Compound	Space group	System	Method	Result	measured
M'-TaYO4	-	-	HSE06	formation energy per atom -3.45 eV atom⁻¹	formation enthalpy = -2067 kJ/mol (M' monoclinic, powder, 298 K, oxide melt solution calorimetry with literature oxide enthalpies)
Ga3In4N7	R3m	-	HISS	calculated max. energy gap near EF 1.684 eV; calculated ε(lowest unoccupied) − ε(highest occupied) 1.684 eV	-
CuMgSi	P31m	Mg_Si^0 center (next to 3 Cu and 6 Mg), 27-atom cell, chemical potentials of the pure elements	PBEsol	E_form 0.95 eV	-
NiCoCaGe2	I-4m2	Ge_i^0 center, calculated in a cell of 25 atoms	r²SCAN	largest displacement magnitude among host-lattice atoms 1.520 Å	-
CdSbO3	R3	-	GW (G0W0@PBEsol)	calculated band gap 2.13 eV	-
La8Ge5Sn	I-4	-	HSE06	DOS near EF (about ±0.4 eV) 0.314 states/eV per atom	-
Al2Pd9Nb	P4/mmm	V_Pd^0 center (site 2 of 4), calculated in a cell of 48 atoms	r²SCAN	average outward displacement of the defect's nearest neighbors -0.061 Å; largest displacement magnitude among host-lattice atoms 0.153 Å	-
NbScB3	Cmcm	V_Nb^0 center, calculated in a cell of 50 atoms	r²SCAN+SOC	DOS near EF (about ±0.4 eV) 0.291 states/eV per atom	-
(100) CuKFCl2 surface	I4/mcm	3.5 Å thick film	HSE06	WF 6.24 eV	-
Bi2CuK3Cs2	R3m	-	PBEsol	calculated band gap 0.46 eV	-
FeGe2	I4/mcm	Pt substituting for Fe, 1 in 8	r²SCAN	DOS near EF (about ±0.4 eV) 0.430 states/eV per atom; DOS spin polarization near EF -16.40 %; cell spin magnetic moment 10.72 μ_B; maximum local spin moment 2.235 μ_B	-
chalcopyrite AlCuS2	-	W_Al center, substitution level 1/8	r²SCAN	cell spin magnetic moment 1 μ_B; maximum local spin moment 0.572 μ_B	-